* Sn₂Ge₃S₂Te₃ (Cm, No. 8): DFT (r2SCAN) cell parameter a 7.741 angstrom, length of lattice vector b 4.161 angstrom, length of lattice vector c 16.97 angstrom, crystal density 5.510 g/cm³, average distance from each atom to its closest neighbor 2.709 angstrom, ∠(a, c) of the conventional cell 95.77 degrees
* SiSn (I-4m2, No. 119): WC volume 21.7 Å³/atom
* Zn2ScAl3O8 (R-3m): SevenNet-0 (machine-learned potential) bulk modulus B 172 GPa
* YMnCo (Imma), -2% biaxial strain in the (001) plane: DFT-PBEsol density of states within about 0.2 eV of the Fermi energy 1.126 states/eV per atom, spin polarization ratio near the Fermi energy -14.37 %, maximum site-projected spin moment 2.034 Bohr magnetons, strain energy 5.564 meV/atom, average of the two in-plane principal stresses (tension taken as positive) -2.821 GPa
* CoNiAl₂ (Fm-3m, No. 225): EAM (force field) volume 13.2 Å³/atom
* ScB5P6 (Amm2): DFT (LDA) density of states within about 0.4 eV of the Fermi energy 0.253 states/eV per atom
* Heusler FeCo₂In: DFT-PBEsol cell parameter a 5.890 angstrom, crystal density 9.381 g/cm³, average distance from each atom to its closest neighbor 2.550 angstrom; vs experiment: a = 5.716 Å (diffraction)
* Hg3S2Te (C2), +3.6% biaxial strain in the (100) plane: rVV10 calculated direct band gap 0.507 eV
* TaNbAsN (Pc, No. 7): PET-OMat-S (machine-learned potential) volume 16.5 Å³/atom
* K₅PS₄Cl₂ (Amm2, No. 38): LAK (remark: doubtful) hole effective mass (harmonic mean over directions) 2.368 mₑ
* In₂GaPAs₂ (Imm2, No. 44), (100) plane strained biaxially by +1%: DFT-PBE volume 26.9 Å³/atom
* KSbHf₂O₆ (I-42m, No. 121): DFT-PBEsol calculated electronic band gap 1.85 eV
* LaMnSi (P4/nmm, No. 129): DFT (r2SCAN) calculated electronic band gap 0.00 eV
* indium monobismuthide (Immm, No. 71), -0.5% uniaxial strain parallel to [100]: DFT-PBE density of states within about 0.2 eV of the Fermi energy 0.442 states/eV per atom, mean Fermi speed 11.62 10⁵ m/s
* Na₂NiSi₂O₆ (Fdd2, No. 43): PBE+U volume 13.2 Å³/atom
* fluorite-type strontium difluoride, at 8 GPa: PET-MAD-S 1.6 (machine-learned potential) volume 14.8 Å³/atom; vs experiment: SrF2 (Fm-3m) at ambient pressure: volume 16.26 Å³/atom (diffraction)